Calculated properties

| Formula | Symmetry | System | Theory | Remark | Result | experiment |
|---|---|---|---|---|---|---|
| monoclinic MgGaSiN3 | Cc | +2% biaxial strain parallel to (001), zero out-of-plane strain | PBE0 | - | calculated band gap Eg 5.30 eV | - |
| 3R-copper gallium oxide | - | ε_[11-20] = +0.75%, uniaxial | AM05 | - | me* 0.44 m_e | - |
| Mn3Co2PtNi2 | Fmm2 | +2.4% biaxial strain in the (001) plane | HSEsol | - | calculated band gap Eg 0.00 eV | - |
| triclinic C12H10Br2ZnN2O4 | P-1 | - | rVV10 | - | bulk modulus K 18 GPa | - |
| cubic tricopper arsenide | Pm-3m | - | DFT (r2SCAN) | - | volume 23.2 A^3/atom | Cu3As (P-3c1): volume 13.48 Å³/atom (diffraction) |
| hexagonal RbCoO2 | P6_3/mmc | - | LDA+U | - | volume 11.4 A^3/atom | - |
| orthorhombic TiCo2NiAl2 | Amm2 | - | MS-B86bl | - | density of electronic states g(E) within roughly 0.2 eV on either side of the Fermi level 0.689 states/eV per atom | - |
| monoclinic C10H16N4O4 | P2_1/c | at 3 gigapascals | HSE06+D3(BJ) | - | calculated smallest direct gap 4.804 eV | - |
| rhombohedral Nb4W2CoCu | R-3m | - | DFT (r2SCAN) | - | density ρ 11.17 g cm⁻³; mean nearest-neighbour distance 2.731 Å; cell length a 4.490 Å; lattice parameter c 22.02 Å; average Co-site bond length (8 nearest neighbors) 2.735 Å | - |
| orthorhombic Hg2MgZnSe4 | Aem2 | - | hybrid DFT (HSE06) | - | density ρ 6.213 g cm⁻³; mean nearest-neighbour distance 2.537 Å; cell length a 8.472 Å; b-axis length 8.501 Å; lattice parameter c 11.97 Å | - |
| tetragonal LuScCu2O2Se2 | P4mm | ε_[110] = -4.5%, uniaxial | DFT (r2SCAN) | - | volume 15.1 A^3/atom | - |
| tetragonal WPt4 | I4/m | - | EAM (force field) | - | bulk modulus K 222 GPa | - |
| tetragonal FeRh4In5 | P4/mmm | at the lattice parameters of FeCo4In5 | DFT (r2SCAN) | doubtful | net magnetic moment μ 0.22 μB per atom | - |
| tetragonal HfZrTi2Pd4Cu4Ga4 | I-42m | at 2.5 gigapascals | DFT (r2SCAN) | - | density of electronic states g(E) within roughly 0.4 eV on either side of the Fermi level 0.398 states/eV per atom | - |
| tetragonal AgAl2AsSe2 | I-4m2 | - | DFT (PBEsol) | - | volume 23.8 A^3/atom | - |
| tetragonal Ca2LaIn9 | I4/mmm | I4/mmm-ordered, unlike-pair fraction 67% | DFT (r2SCAN) | - | density ρ 6.619 g cm⁻³; mean nearest-neighbour distance 3.305 Å; cell length a 6.687 Å; lattice parameter c 28.10 Å | - |
| rhombohedral Ca4CdPb2 | R-3m | - | DFT (PBEsol) | - | elastic stiffness coefficient c44 21.54 GPa; Voigt-Reuss-Hill Poisson ratio ν_VRH 0.217; aggregate compressional wave velocity VP 3.495 km s⁻¹; aggregate shear-wave velocity VS 2.100 km s⁻¹; elastic Debye temperature θD 219.8 K | - |
| In5GaP6 | P3m1 | - | HSE06+D3(BJ) | - | calculated band gap Eg 1.27 eV | - |
| Cd5OTe4 | I-4m2 | at 0.5 GPa | DFT (r2SCAN) | - | calculated smallest direct gap 0.904 eV | - |
| orthorhombic ZrTi5O8 | Cmmm | - | GFN1-xTB (tight binding) | - | volume 10.0 A^3/atom | - |
| ilmenite-type calcium stannate | - | - | GLLB-SC | - | me* 0.45 m_e | - |
| monoclinic Sn3ZrS4Se4 | P2/m | - | r²SCAN+D3(BJ) | - | formation enthalpy -0.77 eV atom⁻¹ | - |
| trigonal VSn2Pt2S10 | P-3m1 | - | r²SCAN+D3(BJ) | - | maximum site-projected spin moment 1.395 μB | - |
| rhombohedral La4Zn2Al | R-3m | - | SG4 | - | density of electronic states g(E) within roughly 0.2 eV on either side of the Fermi level 0.998 states/eV per atom | - |
| trigonal Mo2SSe3 | P3m1 | -3% equibiaxial strain in (0001) | GFN1-xTB (tight binding) | doubtful: it relaxed to a cell whose proportions differ from the given one's by over 8% | volume 18.6 A^3/atom | - |
| trigonal Au4In3Sn2Sb | P3m1 | - | DFT (LDA) | doubtful: it includes the strain energy of another functional's geometry | formation enthalpy -0.20 eV atom⁻¹ | - |
| orthorhombic FeZn3O4 | Amm2 | FM configuration | r²SCAN-L | - | density of electronic states g(E) within roughly 0.4 eV on either side of the Fermi level 0.190 states/eV per atom; DOS spin polarization near EF -85.10 %; maximum site-projected spin moment 3.552 μB | - |
| monoclinic CoPdNi2Si4 | Pm | +1.5% equibiaxial strain in (001) | GFN1-xTB (tight binding) | - | volume 14.0 A^3/atom | - |
| tetragonal Ba2MnZn2As2O2 | I4/mmm | ferromagnetic (110) planes stacked antiferromagnetically | DFT (PBEsol) | - | density of electronic states g(E) within roughly 0.4 eV on either side of the Fermi level 0.187 states/eV per atom; maximum site-projected spin moment 4.105 μB; E − EFM (FM-initialized reference) 51.44 meV per Mn atom | - |
| orthorhombic Ti2TaAl3 | Cmmm | - | DFT (LDA) | doubtful: it includes the strain energy of another functional's geometry | formation enthalpy -0.36 eV atom⁻¹ | - |
| orthorhombic Sn3Ge4Si3 | Imm2 | - | vdW-DF2 | doubtful: it includes the strain energy of another functional's geometry | formation enthalpy 0.18 eV atom⁻¹ | - |
| hexagonal V5Ni | P6_3/mmc | - | DFT (r2SCAN) | - | cell length a 4.771 Å; lattice parameter c 7.961 Å; density ρ 6.631 g cm⁻³; mean nearest-neighbour distance 2.492 Å; shortest V nearest-neighbour distance 2.319 Å; first-shell V bond distance (max.) 3.101 Å | - |